Computed values

- IPW (P-6m2): r2SCAN+rVV10 density of states at the Fermi level 0.570 states/eV per atom
- Al2EuSi2 (P-3m1), +1% uniaxial strain along [0001]: DFT-PBE magnetization M 1.4 μB/atom; vs experiment: unstrained Al2EuSi2 (P-3m1): saturation moment per atom = 1.4 μB (single crystal, in a saturating field, 2 K, SQUID magnetisation)